First-principles data

Mg4CdTe5 (I-4) by r²SCAN+rVV10 => calculated E_g 2.67 eV
AsO2 (Pnma) by evGW0 => calculated E_g 7.12 eV
Au4Li3Pd (P4/mmm) by DFT (r2SCAN) => shear modulus 25 GPa, modulus of elasticity 68 GPa
AlFe3Mn4 (P4mm) by DFT (r2SCAN) => volumetric mass density 6.57 g cm⁻³, formation energy with respect to competing phases 56 meV atom⁻¹, atomization energy per atom 3.86 eV per atom, DOS(E_F) 0.72 per eV per atom
GeMn8 (I4/mmm), without spin polarization by DFT (r2SCAN) => volumetric mass density 8.72 g cm⁻³, atomization energy per atom 2.86 eV per atom, DOS(E_F) 1.142 per eV per atom
(10-14) tetratin triphosphide surface (R-3m) by DFT-PBEsol => γ_surf 0.52 J/m²
Cu3PTe4 (I-42m) by r²SCAN+rVV10 => formation enthalpy -0.02 eV per atom
O5SeY2 (P2_1/c) by hybrid DFT (HSE06) => calculated E_g 5.79 eV
Ir2SbSn (P-6m2) by r²SCAN+rVV10 => volume per atom 19.2 Å3/atom
Mg2NbN3 (C2/c) by MS2 => calculated E_g 1.19 eV
TiW7 (Im-3m), hydrogen interstitial (H(i)) by DFT (r2SCAN) => binding energy for single-H insertion -0.25 eV, lattice volume expansion due to a single hydrogen interstitial 2.6 Å^3, change in total cell magnetisation on addition of one hydrogen atom 0.00 Bohr magnetons
B4Be2Zr3 (C2/m) by DFT (r2SCAN) => volumetric mass density 5.52 g cm⁻³, formation energy with respect to competing phases 12 meV atom⁻¹, atomization energy per atom 6.28 eV per atom, DOS(E_F) 0.29 per eV per atom
Mg15NbSi16O48 (Cm) by DFT (r2SCAN) => shear modulus 95 GPa, modulus of elasticity 249 GPa
Sr2NdTaO6 (P21/c) by DFT (r2SCAN) => volume per atom 14.8 Å3/atom; vs experiment: volume = 14.67 Å³/atom (diffraction)
Ca2Ge2Ni (C2/m) by DFT-PBEsol => B_0 64 GPa
AlCuTb2 (P4/mmm) by DFT (r2SCAN) => volume per atom 22.1 Å3/atom
Bi2ZrO5 (Pnma), start: r²SCAN by G0W0@r²SCAN => minimum direct band gap E_g (G0W0 on r2SCAN) 2.60 eV, offset of the smallest direct gap above the band gap in G0W0 starting from r2SCAN 0.00 eV
C3OZr4 (Cmmm) by DFT (r2SCAN) => volume per atom 12.8 Å3/atom
(110) CoGaMn surface (I4mm) by DFT (r2SCAN) => vacuum work function 4.58 eV
Hg2ZnO3 (Cmc21) by DFT (r2SCAN) => net spin moment 0.00 μB per atom
zinc hexafluorosilicate (R-3) by DD-r²SCANH with spin-orbit coupling => calculated E_g 12.73 eV
AsBi15O56Zr16 (R-3m) by DFT (r2SCAN) => net spin moment 0.00 μB per atom
As4GeSe8 (F-43m) by r²SCAN+rVV10 => volumetric mass density 5.05 g cm⁻³, formation energy with respect to competing phases 47 meV atom⁻¹, atomization energy per atom 3.04 eV per atom
Cs4Te4Zr (P-1) by r²SCAN+rVV10 => surface energy weighted by Wulff facet area fractions 0.19 J/m², dominant facet family's share of the equilibrium crystal shape (ECS) area 24 %, flatness of the minimum-surface-energy crystal shape 1.224, Wulff shape elongation 1.29, equilibrium crystal shape (ECS) sphericity Ψ 0.89, ΔE_f (5 nm particle) -1.208 eV per atom
GeS3 (P2_1/m) by r²SCAN+rVV10 => volumetric mass density 3.12 g cm⁻³, formation energy with respect to competing phases 230 meV atom⁻¹, atomization energy per atom 3.39 eV per atom; vs experiment: GeS3 (amorphous): density = 2.5 g/cm³
Sc2GeTe4 (Imma) by r²SCAN+rVV10 => net spin moment 0.00 μB per atom
Ni6Sb5Sm3 (Pmmn) by DFT (r2SCAN) => volume per atom 19.1 Å3/atom
CaY2O4 (Fd-3m), (100) surface by DFT (r2SCAN) => γ_surf 1.08 J/m²
As2Co2O5 (P-1) by r²SCAN+U => shear modulus 28 GPa, modulus of elasticity 69 GPa
Cu2KNbSe4 (Ama2) by DFT (r2SCAN) => volumetric mass density 4.57 g cm⁻³, formation energy with respect to competing phases -2 meV atom⁻¹, atomization energy per atom 4.02 eV per atom
(130) AlLa3Pd3 surface (Cmcm) by DFT (r2SCAN) => vacuum work function 3.14 eV
half-Heusler NiSbZn, neon interstitial (Ne(i)) by DFT (r2SCAN) => binding energy for single-Ne insertion -2.76 eV, lattice volume expansion due to a single neon interstitial 12.3 Å^3, change in total cell magnetisation on addition of one neon atom 0.00 Bohr magnetons